(100)-oriented o-hafnium(IV) oxide surface (space group Pca2_1), 7.8 Å thick by PBEsol → ionisation energy 7.24 eV
In2TeSe (space group R3m), sheet, 1 layer by LDA (remark: doubtful) → ionisation energy 5.43 eV
(11-20)-oriented WZ aluminium arsenide surface, 6.0 Å thick by PBE+D3(BJ)-ATM → ionisation energy 5.42 eV; vs experiment: AlAs (F-43m): ionisation energy 6 eV
ordered Hf0.25Zr0.75Se2 (space group P-3m1), free-standing 2D crystal, 3 monolayers by r²SCAN+rVV10 → computed direct band gap 0.533 eV
indium pyrosilicate (space group C2/m), neutral O monovacancy (site 1 of 3), 33-atom host supercell by PBEsol → largest host-atom relaxation distance 0.739 Å
SnSi4CGe4 (space group Cm), neutral Ge monovacancy (site 1 of 4), 30-atom host supercell by GFN1-xTB (tight binding) → average DOS within approximately ±0.4 eV of the Fermi level 0.266 states/eV per atom
PbS (space group P63mc), (10-10) surface, 7.1 Å film by PBE → electron affinity χ 4.13 eV; vs experiment: PbS (Fm-3m): electron affinity 4.6 eV (300 K)
(100)-oriented dimanganese antimonide surface (space group P4/nmm), 3.9 Å thick by PBEsol (remark: not the ground state) → WF 4.22 eV
(001)-oriented Nb3CN2 surface (space group Immm), 14.1 Å thick by PBEsol → WF 3.45 eV
BaSr3F8 (space group Pm-3m) by PBEsol → electron band mass 0.51 m_0
nickel(II) aluminate (space group Fddd) by r²SCAN (remark: doubtful) → average DOS within approximately ±0.4 eV of the Fermi level 0.416 states/eV per atom, near-EF spin polarization -100 %
tantalum nitride Ta4N5 (space group I4/m) by PET-OMat-S (machine-learned potential) → volume per atom 11.3 Å³/atom
(010)-oriented AlGa2As2Sb surface (space group Cm), 4.2 Å thick by PBE → ionisation energy 5.21 eV
wurtzite AlP (space group P63mc), (10-10) surface, 6.6 Å film by PBE+D3(BJ) (remark: doubtful: it includes the strain energy of another functional's geometry) → γ_surf 1.06 J/m²
Nb-Ru compound NbRu3 (space group P4/mmm), -1.6% biaxial strain in the (001) plane by PBE → average DOS within approximately ±0.4 eV of the Fermi level 1.106 states/eV per atom
Tl3AsSe2S (space group Cm), (010) surface, 4.8 Å film by HSE06@PBE → electron affinity χ 2.41 eV
nickel copper silicide NiCuSi (space group F-43m), (110)-oriented surface, 9.5 Å thick by PBEsol → average DOS within approximately ±0.2 eV of the Fermi level 0.473 states/eV per atom
(10-10)-oriented ordered CdS0.5Se0.5 surface (space group P6_3mc), 3.7 Å thick by r²SCAN → ionisation energy 5.83 eV
V-Pt compound VPt3 (space group Pm-3m), (111)-oriented surface, 4.5 Å thick by PBEsol → γ_surf 1.90 J/m²
BiSbTe3, neutral Bi-on-Te antisite defect (next to 2 Bi and 1 Sb) in a sheet, 20-atom cell, μi = μi(pure element) by PBE → energy of formation 1.10 eV
hafnium tantalum carbide HfTa2C3 (space group Immm) by optB88-vdW → average DOS within approximately ±0.2 eV of the Fermi level 0.275 states/eV per atom
ordered Mg2.5Zn2.5Ag (space group Pm) by SCAN → computed VBM–CBM gap 0.00 eV
rhombohedral dibismuth triselenide by PET-OMAD-S+D3(BJ) (machine-learned potential) → volume per atom 26.6 Å³/atom; vs experiment: volume 28.38 Å³/atom (diffraction)
K2NaCl3 (space group P-3m1), O substituting for Cl (next to 6 K), 1 in 12 by SevenNet-l3i5 (machine-learned potential) → energy of substitution 2.88 eV